Simulation summary

formula	symmetry	case	functional	computed Eg [eV]	experiment
O4 Si1 Sn1	Pc	+4.5% (001) biaxial strain	HSE06@PBE	5.0	-
Ge1 Li8 O8 Si1	Amm2	-0.8% [010] uniaxial strain	HSE06@PBE	6.5	-
GeSiO4	P21	-	DFT (PBEsol)	4.4	-
Mo1 Se8 Ta2 W1	P3m1	+3% (0001) biaxial strain	r2SCAN+rVV10	0.0	-
Bi2 O2 Se1	I4/mmm	-	HSE06 hybrid DFT	1.0	-
half-Heusler ScNiSb	F4̄3m	-	GW (G0W0@PBE)	0.7	band gap = 0.38 eV (Arrhenius fit of resistivity)
Pb6 S1 Se5	C2/m	-	r2SCAN+rVV10	0.7	-
F2 Hf1 Mo1 N2	P4̄m2	keeping the HfZrN₂F₂ lattice	DFT (PBEsol)	0.0	-
chalcopyrite BeSiN2	I-42d	-	DFT (PBEsol)	3.4	-
Fe1 Pd1	Pm3̄m	at 7.5 gigapascals	DFT (PBE)	0.0	-
Ga1 In3 S1 Se3	-	ultrathin sheet	HSE06@PBE	2.2	-
Cr1 F6 K2 Mg1	I4/mmm	at 10 gigapascals	PBE0	4.9	-
Hf1 Mo2 N4 Zr1	C2	-	DFT (PBE)	0.0	-
Ga1 In3 Se4	P3m1	+1.8% shear deformation between [11̄00] and [0001]	HSE06@PBE	0.9	-
LuLaSn6	P4/mmm	-	PW91	0.0	-
Mo1 S8 Ti1 W2	P3m1	+3% [112̄0] uniaxial strain	DFT-LDA	0.0	-